{"formula": "alpha-Sn", "sg": "Fd-3m", "lab value": "C11 69 GPa (inelastic neutron scattering), C12 29.3 GPa (inelastic neutron scattering), C44 36.2 GPa (semiconducting form); Sn (I41/amd): Young's modulus 44.3 GPa (298 K, commercially pure); Sn (tetragonal, I41/amd): shear modulus 18.4 GPa", "xc": "DFT (LDA)", "density of electronic states g(E) within roughly 0.2 eV on either side of the Fermi level [states/eV per atom]": 0.029, "shear modulus (VRH average) [GPa]": 27.81, "polycrystalline Young's modulus (Hill) [GPa]": 69.35, "single-crystal elastic constant C11 [GPa]": 72.33, "single-crystal elastic constant C12 [GPa]": 32.37, "single-crystal elastic constant C44 [GPa]": 34.71}
{"formula": "Co4SiGe", "sg": "P-6m2", "xc": "WC", "density of electronic states g(E) within roughly 0.2 eV on either side of the Fermi level [states/eV per atom]": 0.950}
{"formula": "titanium platinum cobalt silicide TiPt2CoSi4", "sg": "Pm", "case": "uniaxial [010] strain of +1.5%", "xc": "DFT-r2SCAN", "density of electronic states g(E) within roughly 0.2 eV on either side of the Fermi level [states/eV per atom]": 0.279}
{"formula": "CoRu intermetallic", "sg": "Cmme", "case": "cell parameters taken from CoFe", "xc": "DFT-PBE", "density of electronic states g(E) within roughly 0.2 eV on either side of the Fermi level [states/eV per atom]": 1.724, "mean magnitude of the group velocity on the Fermi surface [10⁵ m/s]": 2.680, "spin polarization P close to the Fermi level [%]": -21.91, "largest local magnetic moment (spin contribution) [Bohr magnetons]": 1.540}
{"formula": "LiSc", "sg": "P4/nmm", "case": "P4/nmm order with 17% unlike pairs", "xc": "DFT-PBEsol", "density of electronic states g(E) within roughly 0.2 eV on either side of the Fermi level [states/eV per atom]": 1.241}
{"formula": "Pd3TeSe5", "sg": "P3m1", "xc": "r2SCAN+rVV10", "density of electronic states g(E) within roughly 0.2 eV on either side of the Fermi level [states/eV per atom]": 0.410}
{"formula": "Fe3Sn intermetallic", "sg": "Pm-3m", "case": "cell parameters taken from Fe3Ga", "lab value": "unstrained Fe3Sn (D0_19, P63/mmc): ordered moment 2.27 μB (for Fe, 77 K)", "xc": "LDA (VWN)", "density of electronic states g(E) within roughly 0.2 eV on either side of the Fermi level [states/eV per atom]": 0.931, "mean magnitude of the group velocity on the Fermi surface [10⁵ m/s]": 1.977, "spin polarization P close to the Fermi level [%]": -65.40, "largest local magnetic moment (spin contribution) [Bohr magnetons]": 2.046}
{"formula": "zirconium vanadium carbide ZrVC2", "sg": "C2/m", "case": "uniaxial [100] strain of +0.8%", "xc": "DFT-r2SCAN", "density of electronic states g(E) within roughly 0.2 eV on either side of the Fermi level [states/eV per atom]": 0.433, "E_strain [meV atom⁻¹]": 0.786, "stress along the uniaxial loading direction (positive for tension) [GPa]": 2.809}